Computed values

| Compound | Symmetry | Case | Theory | Remark | Result | measured |
|---|---|---|---|---|---|---|
| Ni | Fm-3m | spins ferromagnetic | PBE | - | cell length a 3.518 Å; density 8.955 g/cc; ⟨d_NN⟩ 2.487 Å | Ni (Fm-3m): density 8.91 g/cm³ (300 K, bulk); Ni (fcc, Fm-3m): a = 3.52 Å (298 K) |
| Pt3ZnO6 | Cmmm | - | AM05 | - | calculated band gap E_g 0.25 eV | - |
| ordered ZnSe0.75Te0.25 | P3m1 | - | SevenNet-0 (machine-learned potential) | - | c44 16.00 GPa; Poisson's ratio (Voigt–Reuss–Hill average) 0.342; polycrystalline longitudinal elastic wave velocity v_l 3.848 km s⁻¹; aggregate shear-wave velocity V_S 1.885 km s⁻¹; Debye temperature from elastic wave velocities 215.3 K | - |
| tetrataenite (NiFe) | - | started as Cmmm | r²SCAN | - | calculated band gap E_g 0.00 eV | - |
| LaScGeI2 | - | free-standing 2D crystal, on the lattice of LaYGeI2 | PBEsol | doubtful | CBM depth below vacuum 4.48 eV | - |
| BiSb3SeTe5 | Cm | -2.4% biaxial strain in the (100) plane | MACE-MPA-0+D3(BJ) (machine-learned potential) | - | strain energy E_s 6.677 meV atom⁻¹; average in-plane normal stress (+ tensile, − compressive) -1.457 GPa | - |
| ordered Hg0.5Zn0.5Cl2 | - | free-standing 2D crystal | PBE | - | CBM depth below vacuum 4.88 eV | - |
| CrMoN2 | P-6m2 | - | MACE-MPA-0 (machine-learned potential) | not the ground state | G_H 101.3 GPa; E_Hill 273.7 GPa; c11 467.9 GPa; c12 239.0 GPa; c13 231.7 GPa; c33 412.4 GPa | - |
| Fe3Ni2 | C2/m | - | PBE | - | magnetic moment 1.81 μB/atom | Fe0.6Ni0.4 (alloy, Fm-3m): saturation moment per atom 1.8 μB (experimental value quoted from Swartzendruber et al.) |
| KLaMoO4 | P4/nmm | - | PBEsol | - | bulk elastic modulus 98 GPa | - |
| Ba3NiRhO6 | R-3c | - | PBE+U | - | magnetic moment 0.09 μB/atom | - |
| AuGa8Sb | C222 | - | PET-OMat-S (machine-learned potential) | - | bulk elastic modulus 51 GPa | - |